Crystal; Space group; System; Functional; Remark; Result; measured
ordered Cd0.5Hg0.5S0.5Se0.5; P3m1; +1.6% uniaxial strain along [0001], other dimensions held; MACE-MPA-0 (machine-learned potential); -; "strain energy per atom 1.790 meV atom⁻¹; uniaxial tensile stress (negative in compression) 1.244 GPa"; -
Pb3WS6; Fm-3m; -; DFT-PBE; doubtful; DOS near EF (about ±0.2 eV) 0.267 states/eV per atom; -
2H-gallium phosphide; -; -; PBE+D2; without LO-TO splitting; highest Γ-point phonon frequency 378 cm⁻¹; GaP (F-43m): highest zone-centre phonon = 364.8 cm⁻¹ (far-infrared ellipsometry)
Al4Sb3As; P-43m; -; AM05; doubtful: it includes the strain energy of another functional's geometry; ΔHf -0.15 eV per atom; -
CuBiTe2; R3m; -; DFT (LDA); -; ΔHf 0.08 eV per atom; CuBiTe2 (phase not stated): formation enthalpy = -61.3 kJ/mol, or -0.159 eV/atom (298 K, EMF)
ordered Sr0.5Ca0.5MnO3; Fm-3m; on the lattice of SrCaTi2O6; DFT-PBE; doubtful; "DOS near EF (about ±0.2 eV) 0.274 states/eV per atom; spin polarisation in the vicinity of the Fermi level 67.80 %"; -
β-H2CoO2; -; +0.8% biaxial strain in the (0001) plane; r2SCAN+rVV10; -; (0001) out-of-plane strain -0.676 %; -
lead metaniobate; R3; +0.5% biaxial strain in the (0001) plane; DFT-PBE; -; theoretical VBM–CBM gap 2.74 eV; -
HfPtS4; P2/m; +0.8% biaxial strain in the (001) plane; GLLB-SC; -; theoretical VBM–CBM gap 1.09 eV; -
PbGe7; Pmm2; -; GFN1-xTB (tight binding); -; bulk modulus B0 59 GPa; -
chalcopyrite copper gallium diselenide; -; +1% uniaxial strain along [001]; DFT-HSE06; -; theoretical VBM–CBM gap 1.36 eV; unstrained CuGaSe2 (I-42d): band gap = 1.7 eV (experimental value quoted from Samanta)
NaAgCl2; P-3m1; -2.25% biaxial strain in the (0001) plane, other dimensions held; DFT-PBEsol; doubtful; hole conductivity effective mass (directional harmonic mean) 1.285 m₀; -
ordered MoS0.25Se0.25Te1.5; -; two-dimensional crystal, +3% biaxial strain in its plane; DFT-PBEsol; -; "DOS near EF (about ±0.2 eV) 0.301 states/eV per atom; strain energy per atom 19.65 meV atom⁻¹; average in-plane stress σ2D (+ tensile, − compressive) 5.862 N/m"; -
Na3CuV3O8; P-1; -; PBE+U; -; cell volume per atom 11.4 Å³ per atom; -
Sn5Si3; P3m1; at 2 GPa; GFN1-xTB (tight binding); -; cell volume per atom 28.2 Å³ per atom; -
MnFeNi; Fmm2; -; DFT-PBE; -; "DOS near EF (about ±0.4 eV) 1.338 states/eV per atom; maximum site-projected spin moment 2.142 Bohr magnetons"; -
ordered WS1.25Se0.75; Pm; -1% biaxial strain in the (001) plane; GW (G₀W₀@PBE); -; theoretical smallest valence-to-conduction band gap at the same k-point 1.478 eV; -
AgZn2GaO4; P2/m; -; DFT-PBEsol; -; cell volume per atom 11.3 Å³ per atom; -
PdCo3Ge4; Pm; -; PET-OMat-S (machine-learned potential); -; bulk modulus B0 145 GPa; -
ordered Ti0.5Hf0.5Si; Pmmm; -; rSCAN; -; theoretical VBM–CBM gap 0.00 eV; -
ordered W0.75Mo0.25STe; P3m1; +2% biaxial strain in the (0001) plane, other dimensions held; LDA+SOC; -; theoretical VBM–CBM gap 0.00 eV; -
NaInBr4; P3m1; -1.5% uniaxial strain along [11-20]; DFT-HSE06; -; theoretical smallest valence-to-conduction band gap at the same k-point 0.448 eV; -
ordered ZnS0.6Se0.4; R3m; +3% shear strain between [11-20] and [1-100]; DFT-PBEsol; -; "hole conductivity effective mass (directional harmonic mean) 0.346 m₀; strain energy per atom 1.804 meV atom⁻¹; shearing stress (τ) 0.932 GPa"; -
BiSbSeTe2; -; sheet, +3% biaxial strain in its plane; PBE0@PBE; -; theoretical smallest valence-to-conduction band gap at the same k-point 1.877 eV; -
lithium iron arsenide; P4/nmm; spins alternating (100) planes; DFT-PBE; -; "DOS near EF (about ±0.4 eV) 0.633 states/eV per atom; maximum site-projected spin moment 0.001 Bohr magnetons; ΔE relative to the FM-initialized calculation 4.15 meV per Fe atom"; -
GaS; -; sheet; DFT (LDA); doubtful; hole conductivity effective mass (directional harmonic mean) 3.862 m₀; -
LuGaO3; P6_3/mmc; -; DFT-PBEsol; -; wavenumber of the lowest-lying optical phonon at the Brillouin zone centre (negative if imaginary) 73.51 cm⁻¹; -
CoAg; P-6m2; -3.6% uniaxial strain along [11-20], other dimensions held; DFT-PBEsol; -; magnetic moment per atom 0.83 μ_B/atom; -
B2 PdAl; Pm-3m; -; DFT-PBEsol; -; "vL (polycrystal) 5.596 km s⁻¹; speed of sound (shear waves, polycrystal) 2.669 km s⁻¹; Debye temperature ΘD from the average sound velocity 369.6 K"; -
TaC; P63/mmc; started as wurtzite; MACE-MPA-0 (machine-learned potential); -; ΔHf -0.46 eV per atom; TaC (Fm-3m): formation enthalpy = -144.1 kJ/mol (compiled thermochemical value)
hexagonal close-packed zinc; -; +1.5% biaxial strain in the (11-20) plane; DFT-PBEsol; -; cell volume per atom 14.4 Å³ per atom; unstrained Zn (P63/mmc): volume = 15.21 Å³/atom (diffraction)
InAl2As3; P3m1; -; DFT-PBEsol; -; average electron effective mass 0.06 m₀; -